Computed values

According to GGA-PBEsol, cubic perovskite yttrium orthoaluminate has a theoretical E_gap of 2.78 eV.
According to DFT-LDA, a sheet of SnCdSSe (-0.8% biaxial strain in its plane) has a theoretical E_gap of 0.40 eV.
According to GGA-PBE, half-Heusler niobium iron antimonide has a theoretical E_gap of 0.54 eV. In the lab, it shows a band gap of 0.41 eV (room-temperature FTIR reflectance).
According to r²SCAN, boron nitride (Fm3̄m) has a theoretical E_gap of 1.32 eV. Experimentally, BN (hexagonal, P63/mmc) has a band gap of 6.4 eV (approximate).
According to HSE06@PBE, Ca₂Mg₂OF₆ (Pmmn) has a theoretical E_gap of 6.48 eV.
According to HSE03, Al₄NPAs₂ (Pmm2) has a theoretical E_gap of 0.00 eV.
At the PBE+SOC level, a sheet of AsSbSTe₂ (ε_biax = +2% in plane) shows a theoretical E_gap of 0.40 eV.
According to PBE0, ordered Mg₀.₂Zn₀.₈S (R3m) (ε_biax = +3% in the (0001) plane, all other strains zero) has a theoretical E_gap of 3.70 eV.
According to DFT-LDA, CaPt₅ (P6/mmm) (+2% (112̄0) biaxial strain) has a theoretical E_gap of 0.00 eV.
At the PBE0 level, stannite-type CZGSe (under 4 GPa pressure) shows a theoretical E_gap of 1.68 eV. As measured, Cu2ZnGeSe4 (phase not stated) at ambient pressure has a band gap of 1.63 eV (direct).
At the rVV10 level, Ca2SnGeF8 (P4mm) shows a theoretical E_gap of 3.74 eV.
At the r²SCAN level, Li7NbO6 (R3) (-1% biaxial strain in the (0001) plane) shows a theoretical E_gap of 4.32 eV.